DFT results

Crystal, Symmetry, System, Method, Remark, Top optical phonon [cm-1], lab value
TaCo2In, Fm-3m, -, MACE-MPA-0 (machine-learned potential), without LO-TO splitting, 201, -
Pd2Si, P4/nmm, -, DFT (PBEsol), without LO-TO splitting, 447, -
Ga2AlSb3, I-4m2, [100] axis strained uniaxially by +3.6%, DFT (PBEsol), without LO-TO splitting, 318, -
Zr2MoAg, P4/mmm, -, DFT (r2SCAN), without LO-TO splitting, 216, -
Cd3Mg3S5Te, P3m1, -, DFT (PBEsol), without LO-TO splitting, 374, -
RuNiZn2, P4/mmm, -, DFT (r2SCAN), without LO-TO splitting, 247, -
SnSi4Ge2C, Pm, -, hybrid DFT (HSE06), without LO-TO splitting, 764, -
AuIn3As2Te2, P-4m2, on the lattice of AgIn3As2Te2, DFT (PBEsol), without LO-TO splitting, 203, -
MoWO5, I4mm, -, PET-OMat-S (machine-learned potential), without LO-TO splitting, 936, -
VMn2, I4/mmm, -, vdW-DF-cx, without LO-TO splitting, 345, -
21R-SiC, R3m, "+3.6% uniaxial strain along [1-100], other dimensions held", DFT (r2SCAN), without LO-TO splitting, 939, "unstrained SiC (3C (zinc blende), F-43m): highest zone-centre phonon 797.5 cm⁻¹ (292 K, FTIR reflectance)"
β1-Cu3Al, Fm-3m, -, DFT (LDA), without LO-TO splitting, 300, -
Mo3S3Se2Te, Cm, "(001) plane strained biaxially by +1.5%, remaining dimensions unchanged", MACE-MPA-0+D3(BJ) (machine-learned potential), without LO-TO splitting, 406, -
Ca3Y, Pm-3m, -, rev-vdW-DF2, without LO-TO splitting, 181, -
Rb3OI, Pm-3m, -, N12, without LO-TO splitting, 147, -
V2Cr3, I4/mmm, "(110) biaxial strain, ε = +0.5%", DFT (PBEsol), without LO-TO splitting, 334, -